Computed values

crystal & symmetry & case & functional & remark & calculated E$_{gap}$ [eV] & measured \\
\hline
InPtRhSc & - & (100) film, roughly 11 Å in thickness, outermost In sites occupied by Ga & r2SCAN & - & 0.0 & - \\
(110) Al$_{3}$AgCo$_{2}$ surface & P4/mmm & 8.0 Å slab & r2SCAN & - & 0.0 & - \\
(110) Ni$_{5}$Ge surface & Cmme & 8.1 Å slab & r2SCAN & - & 0.0 & - \\
BaRu2O6 & P-31m & (11-20) surface, 7.9 Å film & HSE06 & - & 0.0 & - \\
Pd4Se3S5 & P3m1 & - & HSE06+D3(BJ) & - & 0.0 & - \\
(010) CrIn$_{2}$TeO$_{8}$ surface & Cmmm & 10.3 Å slab & MS0 & - & 0.4 & - \\
La2AsTe & P4/mmm & (110) surface, 9.4 Å film & vdW-DF2 & - & 0.0 & - \\
Hf3Ir3GaGe2 & P-62m & (10-10) surface, 11.3 Å film & PBEsol & - & 0.0 & - \\
tetragonal BaMnP$_2$Rh & I$\bar{4}$m2 & - & SOGGA & - & 0.0 & - \\
Al$_{3}$AgCuSc & P6$_{3}$/mmc & - & HSE06 & - & 0.0 & - \\
(010) Ga$_{2}$LaSr surface & P2$_{1}$/m & 8.7 Å slab & HSE12s & - & 0.0 & - \\
ZrTbSb & I4/mmm & - & HSE06 & - & 0.0 & - \\
IrAsTe & P2$_{1}$/c & - & PBEsol & doubtful: the gap is so narrow that the bands may be crossed or inverted & 0.1 & - \\
Sn$_{2}$GeTe$_{4}$ & C2/m & - & HISS+SOC & - & 0.0 & - \\
(10$\bar{1}$1) Sn$_{6}$Fe$_{6}$Hf surface & P6/mmm & 12.2 Å slab & r2SCAN & not the ground state & 0.0 & - \\
(100) Pd$_{2}$TeSe$_{2}$S surface & P2$_{1}$ & 18.3 Å slab & HSE06 & - & 0.0 & - \\
KBaHgSb & F-43m & (110) surface, 14.4 Å film & N12-SX & - & 1.1 & - \\
ZrTl$_{4}$Te$_{4}$ & C2/m & - & HISS+SOC & - & 0.9 & - \\
Al$_{6}$P$_{5}$Sb & C2 & - & PBEsol & - & 1.0 & - \\
Na3SbCo2O6 & C2/m & - & PBEsol & - & 0.0 & - \\
Rh$_{3}$MgCa$_{2}$ & P6$_{3}$/mmc & - & r2SCAN & - & 0.0 & - \\
(110) Al$_{5}$RhRu$_{4}$ surface & P4/mmm & 8.4 Å slab & HSE12s+SOC & - & 0.0 & - \\
(001) MnSc$_{3}$C$_{3}$ surface & Cmcm & 11.7 Å slab & BEEF-vdW & - & 0.0 & - \\
Zn5CdS5Se & P2 & - & r²SCAN+D3(BJ)-ATM & - & 2.3 & - \\
(11$\bar{2}$0) MoNbTi surface & P3m1 & 11.2 Å slab & HSE03+SOC & - & 0.0 & - \\
(10$\bar{1}$0) Ga$_{6}$Cu$_{3}$La$_{2}$ surface & P$\bar{6}$2m & 13.1 Å slab & HISS & - & 0.0 & - \\
(100) V$_{2}$BiYO$_{8}$ surface & I$\bar{4}$m2 & 7.2 Å slab & HSE06 & - & 4.6 & bulk Bi0.5Y0.5VO4 (alloy, I41/amd): band gap 2.7 eV (diffuse reflectance onset) \\
(100) YBa$_{2}$O$_{3}$F surface & P4/nmm & 8.7 Å slab & HSE12s & - & 3.8 & - \\
Pt$_{6}$Ba$_{2}$SiAs & R$\bar{3}$m & - & HISS & - & 0.0 & - \\
Ru$_{5}$NbSi$_{4}$ & P4/mmm & - & HSE06 & - & 0.0 & - \\
(110) GaAu$_{2}$Sb surface & I$\bar{4}$2d & 6.4 Å slab & HISS & - & 0.0 & - \\
TaHf$_{2}$Se$_{6}$ & C2/m & sheet, 1 layer thick & HSE06+D3(BJ) & - & 0.0 & - \\